Formula	Symmetry	System	Method	Remark	Result	observed
HfTa7C8	P2/m	neutral Hf-on-Ta antisite (site 1 of 5), 32-atom cell, from the pure elements	PBEsol	-	defect formation enthalpy ΔHf -0.81 eV	-
Ge2SSe	Pmc21	sheet, 3 layers	rev-vdW-DF2	doubtful	ionization potential 4.62 eV	Ge2SSe (alloy, Pnma): ionisation energy = 5.6 eV (XPS)
hexagonal MgScAu2 (10-10)	P6_3/mmc	11.8 Å thin film	PET-OMAD-S (machine-learned potential)	-	surface energy σ 1.57 J/m2	-
monoclinic MgSnSi2O6 (0 0 1)	C2/c	10.3 Å thin film	HSE06	-	ionization potential 6.37 eV	-
orthorhombic BaYNO (1 0 0)	Pca2_1	3.6 Å thin film	mBEEF	doubtful: it includes the strain energy of another functional's geometry	surface energy σ 0.74 J/m2	-
orthorhombic GaAlPAs	Pmm2	point defect Hg_Al, 1 out of 8	r2SCAN	-	cell parameter a 3.941 Å; cell length b 3.958 Å; lattice constant c 5.591 Å; mean distance between the dopant and its 4 nearest neighbours 2.552 Å; relative variation of the volume per atom 1.193 %	-
orthorhombic BaPd3Ge	Imma	point defect Ag_Pd (site 2 of 2), 1 out of 18	HSE06	-	electronic density of states near the Fermi level (within about 0.4 eV) 0.353 states/eV per atom	-
tetragonal BaRu2BP	I4mm	-	PBEsol	-	electronic density of states near the Fermi level (within about 0.2 eV) 0.239 states/eV per atom; Hill shear modulus 52.61 GPa; VRH-averaged elastic modulus E 133.2 GPa; stiffness matrix element C11 229.5 GPa; stiffness matrix element C12 76.29 GPa; stiffness matrix element C13 50.41 GPa	-
V2Pt2SSe7	Pm	I substituting for Se (site 2 of 7), 1 in 14	HSE06+D3(BJ)	-	cell spin magnetic moment 5 μ_B; maximum spin magnetic moment on a single atom 1.581 μ_B	-
tetragonal HfMoN	P4/nmm	-	MACE-MPA-0 (machine-learned potential)	-	bulk modulus B 300 GPa	-
orthorhombic Ir2NiCu2Al5	Amm2	point defect Cd_Al (next to 6 Al, 6 Cu and 2 Ni), 1 out of 20	TM	-	electronic density of states near the Fermi level (within about 0.4 eV) 0.277 states/eV per atom	-
K2AuI3Br2	P-1	-	HSE06	-	E_form -0.99 eV/atom	-
orthorhombic CoNi3Cu4	Cmm2	neutral point defect Cu_Co, 32-atom supercell, elemental reference states	r2SCAN	-	defect formation enthalpy ΔHf -0.31 eV	-
hexagonal La3CrAlS7	P6_3	neutral point defect Va_La, 24-atom host supercell	r2SCAN	-	average outward breathing displacement of the defect's nearest neighbours 0.030 Å; largest displacement of a host atom 0.205 Å	-
rhombohedral Ga3B2P3Sb2 (11-20)	R3m	3.8 Å thin film	HSE06	-	electron affinity χ 3.74 eV	-
tetragonal La3RhSe2 (0 0 1)	I4/mmm	8.9 Å thin film	HSE06	-	electronic density of states near the Fermi level (within about 0.2 eV) 0.442 states/eV per atom	-
hexagonal Ta4SnC2As (11-20)	P-6m2	8.1 Å thin film	r2SCAN+SOC	doubtful	electronic density of states near the Fermi level (within about 0.2 eV) 0.479 states/eV per atom	-
AgH3NBr	P21/m	(010) surface, 11.8 Å film	r2SCAN	-	surface energy σ 0.13 J/m2	-
monoclinic Ni3Te2Se4 (0 1 0)	C2/m	3.7 Å thin film	HSE03	-	electronic density of states near the Fermi level (within about 0.2 eV) 0.538 states/eV per atom	-
Al4InAs2Sb3	Cm	-	vdW-DF2	-	direction-averaged hole mass mh (harmonic mean) 0.141 mₑ	-
3R-WS2	-	ultrathin sheet, 1 monolayer	evGW0@r2SCAN	-	theoretical band gap 3.03 eV	WS2 (R3m): optical gap = 2.0 eV (nanostructure, 1 layer, 295 K, photoluminescence)
tetragonal LaAg6Al2	P4/mmm	-	r2SCAN	-	electronic density of states near the Fermi level (within about 0.4 eV) 0.399 states/eV per atom	-
CsLiZrF6	P312	(11-20) surface, 5.5 Å film	HSE06	-	ionization potential 10.54 eV	-
hexagonal ZrSe2	P6_3mc	-	r2SCAN+D3(BJ)	-	cell parameter a 3.793 Å; lattice constant c 12.49 Å	-